## AlAuO₂ [R-3m]
LDA results
remark: doubtful
harmonic average of the effective mass of holes over crystal directions: 0.420 m0

## SnGe2SiO8 [Cmmm]
SCAN results
harmonic average of the effective mass of holes over crystal directions: 1.420 m0

## MoSSe [Cm], +0.5% biaxial strain in the (100) plane
PBE+D3(BJ) results
harmonic average of the effective mass of holes over crystal directions: 0.808 m0
strain energy per atom: 0.607 meV/atom
⟨σ∥⟩ (tension positive): 1.222 GPa

## Ge₂As₂Te₅ [P-3m1], pressurized to 1 GPa
PBE results
remark: doubtful: the gap is so narrow that the bands may be inverted
harmonic average of the effective mass of holes over crystal directions: 0.039 m0

## norsethite MgBaC₂O₆ [R-3c], pressurized to 8 GPa
PBEsol results
harmonic average of the effective mass of holes over crystal directions: 2.345 m0

## AlYN₂ [P3m1], (0001)-plane biaxial strain: -1.6%
PBE results
harmonic average of the effective mass of holes over crystal directions: 1.313 m0

## Mo₂SSe₂Te [Pm]
rev-vdW-DF2 results
harmonic average of the effective mass of holes over crystal directions: 1.133 m0

## AgP2 [P21/c], +1% biaxial strain in the (001) plane
PBEsol results
harmonic average of the effective mass of holes over crystal directions: 0.273 m0
strain energy per atom: 1.282 meV/atom
⟨σ∥⟩ (tension positive): 1.132 GPa

## Pb₄SSeTe₂ [R3m]
rVV10 results
harmonic average of the effective mass of holes over crystal directions: 0.096 m0

## Cd2ZnSe3 [I-4m2], +2% biaxial strain in the (001) plane
PBE results
harmonic average of the effective mass of holes over crystal directions: 0.164 m0
strain energy per atom: 3.034 meV/atom
⟨σ∥⟩ (tension positive): 0.942 GPa

## WMoS₂Se₂ [P-6m2]
vdW-DF results
harmonic average of the effective mass of holes over crystal directions: 0.749 m0

## CdSn5S6 [Pm], +1.5% biaxial strain in the (010) plane, other dimensions held
r²SCAN+rVV10 results
harmonic average of the effective mass of holes over crystal directions: 0.400 m0
strain energy per atom: 2.075 meV/atom
⟨σ∥⟩ (tension positive): 0.891 GPa

## SrGa2TiO6 [R32], on the lattice of SrAl2TiO6
LDA results
remark: doubtful
harmonic average of the effective mass of holes over crystal directions: 1.925 m0

## Mn₃Nb₃Li₄Te₂O₁₆ [Cm], uniaxially strained by +1.2% along [010]
r2SCAN results
remark: not the ground state
harmonic average of the effective mass of holes over crystal directions: 6.964 m0
largest single-site spin moment (m_max): 4.099 μ_B
strain energy per atom: 0.965 meV/atom
uniaxial stress (tension positive): 1.983 GPa

## zinc-blende CdTe [F-43m]
LDA (VWN) results
harmonic average of the effective mass of holes over crystal directions: 0.082 m0
observed: hole mass 0.72 mₑ (of the heavy hole)

## Mo4S7Se [P3m1], -0.5% biaxial strain in the (0001) plane
LDA results
harmonic average of the effective mass of holes over crystal directions: 0.917 m0